Computed values

HSE predicts that La2Tc3O9 in C2/c has a calculated E_g of 2.66 eV.
HSE predicts that CaPtH6 in F-43m has a calculated E_g of 4.31 eV.
Measurements on MnTe (NiAs type, P63/mmc) find a band gap of 1.27 eV. r2SCAN+rVV10 predicts that MnTe in P4/nmm has a calculated E_g of 1.29 eV.
When GaF3 (R-3c) is measured, the band gap is 9.8 eV. r²SCAN predicts that alpha-gallium trifluoride has a calculated E_g of 6.22 eV.
HSE gives LiInSi2N4 in Pc a calculated E_g of 4.06 eV.
r²SCAN predicts that FeIr in P-6m2 has a calculated E_g of 0.00 eV.
GGA-PBEsol gives Ni3Pd4Zn in P4/mmm a calculated E_g of 0.00 eV.
GGA-PBEsol predicts that Pa2SiC2 in I4/mmm has a calculated E_g of 0.00 eV.
HSE gives K6Ag6BrF23 in Fmm2 a calculated E_g of 2.17 eV.
As measured, Ni2Mo3O8 (P63mc) has a band gap of 1.7 eV (polar hexagonal A2Mo3O8 (kamiokite type), single crystal, optical transmittance). r²SCAN predicts that Ni2Mo3O8 in P6_3mc has a calculated E_g of 1.21 eV.
r2SCAN+rVV10 gives BiCu3O4 in P-1 a calculated E_g of 0.13 eV.
HSE predicts that SbI2Cl in P1 has a calculated E_g of 2.95 eV.
r2SCAN+rVV10 predicts that Ag3ScZrTe5 in Cm has a calculated E_g of 0.59 eV.
r²SCAN gives Tc3Mn2C in P4132 a calculated E_g of 0.00 eV.
HSE predicts that Cr2WN3 in P6_3/mmc has a calculated E_g of 0.00 eV.
r2SCAN+U predicts that NiPd2O3 in C2/c has a calculated E_g of 0.33 eV.
In experiments on CeVO4 (I41/amd), the band gap is 1.8 eV (powder, diffuse reflectance). HSE predicts that CeVO4 in P21/m has a calculated E_g of 1.48 eV.
HSE gives AlSiSe in R-3m a calculated E_g of 1.76 eV.
r²SCAN predicts that Bi2Tc2O7 in I-42d has a calculated E_g of 1.23 eV.
HSE gives NaSrRuSiO6 in F-43m a calculated E_g of 2.15 eV.
GW (G₀W₀@r2SCAN) gives K3TlSc2S6 in C2/m a calculated E_g of 2.48 eV.
r2SCAN+rVV10 predicts that Y2Mn3P4 in C2/m has a calculated E_g of 0.00 eV.
r2SCAN+rVV10 predicts that Mg3NiSb in R3m has a calculated E_g of 0.00 eV.
HSE predicts that lithium aluminium hydride in Pban has a calculated E_g of 4.00 eV.